Crystal, Symmetry, System, Functional, Remark, Calculated widest gap near the Fermi level [eV], Calculated gap between filled and empty levels [eV], measured
rhombohedral Cr3GaSe8Ti, #160, "neutral interstitial Ga (Ga_i), supercell size: 26 atoms", B3LYP, doubtful, 0.298, 0.298, -
tetragonal Ag2BeSiTe4, #82, "substitutional In impurity at the Si site (InSi), 1 in every 4 substituted", r²SCAN+rVV10, -, 1.061, 0.000, -
hexagonal InGaO3, P63/mmc, -, vdW-DF2, -, 1.579, 1.579, "InGaO3 (β-Ga2O3 type, C2/m): band gap 3.3 eV (approximate)"
PdSe4Sn, -, 2D form, vdW-DF-C09, -, 0.583, 0.583, -
triclinic Cl3MoS, #2, "substitutional P impurity at the S site (PS), 1 in every 8 substituted", LDA, "doubtful: the moment doesn't fit the electron count, so bands are partly filled on this k-mesh", 0.376, 0.000, -
cubic GeHfNi, #216, "neutral vacant Ni site (VNi), supercell size: 24 atoms", HSE06, -, 0.214, 0.214, -
Pd3NiS4, P42/m, "neutral Ni vacancy, 32-atom cell", M11, "doubtful: the run may have ended in a false, metastable or unconverged electronic or spin state", 1.119, 0.000, -
monoclinic Bi2Cd9Mg6Se13, #8, middle dopant–dopant configuration, BEEF-vdW, -, 0.427, 0.427, -
chalcopyrite AgGaSe2, -, "substitutional Sb impurity at the Ag site (SbAg), 1 in every 8 substituted", HSE06, -, 0.464, 0.459, undoped AgGaSe2 (I-42d): band gap 1.8 eV
Si3Ge2Sn, Cm, "Ga substituting for Sn (next to 4 Ge), 1 in 6", HSE06, -, 0.235, 0.000, -
α-PbO2-type GeO2, Pbcn, "Ta substituting for Ge, 12.5% Ta", r²SCAN, -, 2.783, 0.000, "undoped GeO2 (rutile, P42/mnm): band gap 4.68 eV (10 K, optical absorption)"
cubic BeSe4Zn3, #215, -, LMBJ, -, 3.260, 3.260, -